DFT results

According to AM05, LiMg₇ [No. 187] (-0.5% (0001) biaxial strain) has a volume of 21.9 Å³/atom.
According to PBEsol, AgInTe₂ [No. 123] has a volume of 26.2 Å³/atom. Measurements on AgInTe2 (I-42d) find a volume of 33.02 Å³/atom (diffraction).
According to vdW-DF-cx, Sr₂TiRuO₆ [No. 123] has a volume of 11.9 Å³/atom.
According to PBE, PbGa [I-4m2] has a volume of 26.7 Å³/atom.
At the PBE level, Co2SSb2O [Pm] (-0.75% biaxial strain in the (010) plane) shows a volume of 15.9 Å³/atom.
According to PET-OMat-S (machine-learned potential), LaYAl₂O₆ [No. 121] (+1.6% (001) biaxial strain) has a volume of 11.0 Å³/atom.
At the SevenNet-l3i5 (machine-learned potential) level, Co₂NiCu₂Al₅ [No. 99] (-1.5% (001) biaxial strain) shows a volume of 12.5 Å³/atom.
At the RPBE level, Ga2AlSb3 [I-4m2] shows a volume of 30.9 Å³/atom.